Computed values

Task: estimate the r2SCAN+rVV10 result for Hf$_2$Si$_3$ (I$\bar{4}$m2).
Answer: density 8.96 g/cm³, energy above competing phases 4 meV/atom, cohesive energy 6.27 eV/atom and states at Fermi level 0.27 per eV per atom

Task: estimate the r2SCAN result for Al$_2$C (R$\bar{3}$m).
Answer: magnetic moment 0.00 μB per atom

Q: What does r2SCAN+rVV10 give for the (331) face of Sc$_2$NiCu (Fm$\bar{3}$m) (ISPIN = 1)?
A: The surface energy is 1.68 J/m².

Task: estimate the r2SCAN result for the (010) face of TaVNiB$_2$ (Imm2) (ISPIN = 1).
Answer: surface energy 3.33 J/m²

Q: What does r2SCAN+rVV10 give for FeO(OH) (R3m)?
A: The volume is 9.2 Å³ per atom.
In experiments on FeO(OH) (Cmc21), the volume is 9.31 Å³/atom (diffraction).

Q: What does r2SCAN give for the (10-16) surface of 4H-InSb (P63mc)?
A: The surface energy is 0.49 J/m².

Q: What does r2SCAN give for the (40-41) surface of Ag3Au5S4 (R-3m)?
A: The surface energy is 0.45 J/m².

Q: What does HSE06 give for Bi$_2$Ti$_2$O$_7$ (Ima2)?
A: The calculated band gap is 3.75 eV.
As measured, Bi2Ti2O7 (Fd-3m) has a band gap of 3.0 eV.